Simulation summary

Calculations on GeSi (space group Pm) (-3% uniaxial strain along [001]) with MACE-MPA-0 (machine-learned potential) (remark: without LO-TO splitting) yield a highest-frequency Γ mode without LO–TO splitting of 416 cm-1. When Si0.5Ge0.5 (diamond-type random alloy, Fd-3m) is measured, the highest zone-centre phonon is 490 cm⁻¹ (film, 300 K, Raman scattering).
Calculations on Ge2Si5Sn5 (space group Pmm2) with PET-MAD-S 1.6 (machine-learned potential) (remark: without LO-TO splitting) yield a highest-frequency Γ mode without LO–TO splitting of 423 cm-1.
Calculations on Co2PdFe (space group P21/m) with MACE-MPA-0 (machine-learned potential) (remark: without LO-TO splitting) yield a highest-frequency Γ mode without LO–TO splitting of 222 cm-1.
Calculations on Hg4S7SeZn4 (space group P3m1) (-1.5% uniaxial strain along [0001]) with DFT-PBE (remark: without LO-TO splitting) yield a highest-frequency Γ mode without LO–TO splitting of 318 cm-1.
With PBEsol+D3, we obtain for wurtzite gallium(III) arsenide (space group P6_3mc) (-2% biaxial strain in the (10-10) plane) (remark: without LO-TO splitting) a highest-frequency Γ mode without LO–TO splitting of 284 cm-1. Experiment gives GaAs (P63mc) a highest zone-centre phonon of 267 cm⁻¹ (nanostructure, Raman scattering at room temperature).
With DFT (r2SCAN), we obtain for CaB6 (space group Pm-3m) (remark: without LO-TO splitting) a highest-frequency Γ mode without LO–TO splitting of 1280 cm-1. As measured, it has a highest zone-centre phonon of 1291 cm⁻¹ (13 K, Raman scattering).
With DFT-PBE, we obtain for Y3ScAu4 intermetallic (space group Im-3m) (remark: without LO-TO splitting) a highest-frequency Γ mode without LO–TO splitting of 161 cm-1.
With DFT-PBEsol, we obtain for wolframite-type scandium tantalate (-1.5% biaxial strain in the (001) plane) (remark: without LO-TO splitting) a highest-frequency Γ mode without LO–TO splitting of 834 cm-1.
With PET-OMat-S+D3(BJ) (machine-learned potential), we obtain for ZrTiCo2P2 (zirconium titanium cobalt phosphide) (space group P-4m2) (remark: without LO-TO splitting) a highest-frequency Γ mode without LO–TO splitting of 404 cm-1.
Calculations on β-gallium(III) nitride with DFT (LDA) (remark: without LO-TO splitting) yield a highest-frequency Γ mode without LO–TO splitting of 592 cm-1. In experiments on it, the highest zone-centre phonon is 552 cm⁻¹.
With DFT-PBE, we obtain for half-Heusler BiNiSc (remark: without LO-TO splitting) a highest-frequency Γ mode without LO–TO splitting of 213 cm-1.
Calculations on 1T-HfS2 (space group P-3m1) (-1.5% biaxial strain in the (0001) plane) with PBE+D3(BJ) (remark: without LO-TO splitting) yield a highest-frequency Γ mode without LO–TO splitting of 342 cm-1. Experimentally, unstrained HfS2 (1T, P-3m1) has a highest zone-centre phonon of 340.2 cm⁻¹ (300 K, Raman scattering).
Calculations on rhombohedral aluminium carbide (-3% biaxial strain in the (0001) plane) with DFT-PBE (remark: without LO-TO splitting) yield a highest-frequency Γ mode without LO–TO splitting of 839 cm-1. Experimentally, Al4C3 (R-3m) has a highest zone-centre phonon of 864 cm⁻¹ (the highest of six Raman-active modes, at room temperature, by Raman spectroscopy, on a powder).
With DFT-PBE, we obtain for CdSSnTe (space group R3m) (remark: without LO-TO splitting) a highest-frequency Γ mode without LO–TO splitting of 161 cm-1.
Calculations on Cs2SiF6 (cesium fluorosilicate) (space group Fm-3m) with DFT-PBEsol (remark: without LO-TO splitting) yield a highest-frequency Γ mode without LO–TO splitting of 708 cm-1. As measured, Cs2SiF6 (Fm-3m) has a highest zone-centre phonon of 723 cm⁻¹ (powder, infrared absorption in Nujol mull).
With SevenNet-0 (machine-learned potential), we obtain for CoCuMo2 intermetallic (space group P4/mmm) (remark: without LO-TO splitting) a highest-frequency Γ mode without LO–TO splitting of 215 cm-1.
With GFN1-xTB (tight binding), we obtain for SnGeSi14 (space group P-4m2) (remark: without LO-TO splitting) a highest-frequency Γ mode without LO–TO splitting of 452 cm-1.
With EAM (force field), we obtain for hcp Ru (space group P63/mmc) (-2.4% biaxial strain in the (10-10) plane, other dimensions held) (remark: without LO-TO splitting) a highest-frequency Γ mode without LO–TO splitting of 291 cm-1.
With PET-OMat-S (machine-learned potential), we obtain for PbVGe2 (lead vanadium germanide) (space group P3m1) (remark: without LO-TO splitting) a highest-frequency Γ mode without LO–TO splitting of 270 cm-1.
Calculations on hcp Au (space group P63/mmc) (+0.5% biaxial strain in the (11-20) plane) with SevenNet-l3i5 (machine-learned potential) (remark: without LO-TO splitting) yield a highest-frequency Γ mode without LO–TO splitting of 105 cm-1.
With rigid-ion Morse (force field), we obtain for LiNbO3-type MgTiO3 (space group R3c) (remark: without LO-TO splitting) a highest-frequency Γ mode without LO–TO splitting of 822 cm-1. Measurements on MgTiO3 (R-3) find a highest zone-centre phonon of 714 cm⁻¹ (powder, 293 K, Raman spectroscopy).
With DFT-PBE, we obtain for cubic sodium selenoantimonate (remark: without LO-TO splitting) a highest-frequency Γ mode without LO–TO splitting of 240 cm-1.
With PBE+D3(BJ), we obtain for 2H-gallium(II) sulfide (+1% biaxial strain in the (0001) plane) (remark: without LO-TO splitting) a highest-frequency Γ mode without LO–TO splitting of 362 cm-1. In experiments on unstrained GaS (β, P63/mmc), the highest zone-centre phonon is 357.6 cm⁻¹ (298 K, A1g mode, Raman).
With MACE-MPA-0 (machine-learned potential), we obtain for Pb3ZrSn2O9 (lead zirconium tin oxide) (space group P4/mmm) (remark: without LO-TO splitting) a highest-frequency Γ mode without LO–TO splitting of 703 cm-1.
With SevenNet-0 (machine-learned potential), we obtain for SnWO5 (space group Pm) (remark: without LO-TO splitting) a highest-frequency Γ mode without LO–TO splitting of 830 cm-1.
Calculations on LuTaO4 (lutetium tantalate) (space group P-4m2) with DFT-PBEsol (remark: without LO-TO splitting) yield a highest-frequency Γ mode without LO–TO splitting of 660 cm-1.
With MACE-MPA-0 (machine-learned potential), we obtain for SnGe2SiO8 (space group Imm2) (remark: without LO-TO splitting) a highest-frequency Γ mode without LO–TO splitting of 833 cm-1.
With DFT (LDA), we obtain for GaRu2Al (space group Fm-3m) (remark: without LO-TO splitting) a highest-frequency Γ mode without LO–TO splitting of 330 cm-1.
Calculations on InTe (indium monotelluride) (space group P-6m2) with DFT (LDA) (remark: without LO-TO splitting) yield a highest-frequency Γ mode without LO–TO splitting of 209 cm-1.
Calculations on Cu2GaAlO4 (copper gallium aluminum oxide) (space group P-3m1) (+2.4% biaxial strain in the (10-10) plane) with MACE-MPA-0 (machine-learned potential) (remark: without LO-TO splitting) yield a highest-frequency Γ mode without LO–TO splitting of 672 cm-1.
Calculations on PtCu4 intermetallic (space group Immm) with MACE-MPA-0 (machine-learned potential) (remark: without LO-TO splitting) yield a highest-frequency Γ mode without LO–TO splitting of 218 cm-1.
With DFT-PBE, we obtain for potassium trifluorozincate fluoroperovskite (-2.4% uniaxial strain along [001], other dimensions held) (remark: without LO-TO splitting) a highest-frequency Γ mode without LO–TO splitting of 440 cm-1. As measured, unstrained KZnF3 (Pm-3m) has a highest zone-centre phonon of 408.1 cm⁻¹ (single crystal, infrared reflectivity at room temperature).